formula	symmetry	case	theory	remark	result	measured
Mg$_{3}$NiO$_{4}$	Pm-3m, No. 221	-	r2SCAN+DMFT at 600 K, paramagnetic	-	maximum DMFT instantaneous local moment √⟨m_z²⟩ 1.90 μB; maximum single-axis long-lived local moment of the paramagnetic phase from DMFT 1.87 μB; paramagnetic bandgap E$_{g}$ calculated with DMFT 5.39 eV	-
Gd$_{3}$SbO$_{3}$	C2/m, No. 12	-	r²SCAN	-	bulk elastic modulus 101 GPa	-
Sr2Nb5O9	P4/mmm	-	GGA-PBEsol	-	volume per atom 12.8 Å3/atom	volume = 12.91 Å³/atom (293 K, diffraction)
Hf$_{6}$N$_{5}$	C2/m, No. 12	(1 0 -1) slab	r²SCAN	-	surface energy γ 1.67 J/m^2	-
Sc4In2O9	P-3	-	r²SCAN	-	mass density 4.98 g cm⁻³; formation energy with respect to competing phases 22 meV per atom; cohesive energy 6.26 eV atom⁻¹	-
KPF$_{6}$	Fm-3m, No. 225	-	r²SCAN	-	mass density 1.99 g cm⁻³; formation energy with respect to competing phases 32 meV per atom; cohesive energy 4.18 eV atom⁻¹	KPF6 (phase not stated): density = 2.591 g/cm³
Ni7B3	P63mc	-	r²SCAN	-	mass density 8.23 g cm⁻³; formation energy with respect to competing phases 15 meV per atom; cohesive energy 5.37 eV atom⁻¹; electronic density of states at the Fermi level N(E$_{F}$) 0.48 per eV per atom	-
gamma-CoV$_{2}$O$_{6}$	-	-	HSE06	the magnetic order is undecided	maximum on-site magnetic moment 2.61 μB; spontaneous magnetization 0.35 T	saturation moment per atom = 0.3222 μB (powder, in a saturating field, 2 K, magnetisation isotherm); CoV2O6 (C2/m): ordered moment = 4.77 μB (for Co, including a large orbital part, at 4 K, by neutron diffraction, on a powder)
SbPO$_{4}$	P2$_{1}$/m, No. 11	-	DD-r2SCANH with spin-orbit coupling	-	calculated band gap 6.75 eV	-
LaCu$_{7}$O$_{12}$	Im-3, No. 204	-	r2SCAN+DMFT at 600 K, paramagnetic	-	m*/m$_{band}$ (DMFT) 1.30; Sommerfeld coefficient γ per formula unit from DMFT 23.7 mJ/(mol K²); maximum DMFT instantaneous local moment √⟨m_z²⟩ 0.96 μB; maximum single-axis long-lived local moment of the paramagnetic phase from DMFT 0.10 μB; paramagnetic bandgap E$_{g}$ calculated with DMFT 0.0 eV	-
TaMn	Pm-3m, No. 221	-	r²SCAN	-	bulk resistivity times mean free path, ρ$_{0λ}$ 17.1 10⁻¹⁶ Ω m²; ρ$_{0λ}$ along the optimal transport axis 17.1 10⁻¹⁶ Ω m²; resistivity times electron mean free path along the axis where the product is largest 17.1 10⁻¹⁶ Ω m²; current spin polarization P (majority minus minority) 0.00 %	-
FePd$_{4}$Pt$_{5}$	Cmmm, No. 65	(1 3 1) slab	r²SCAN	-	work function 5.11 eV	-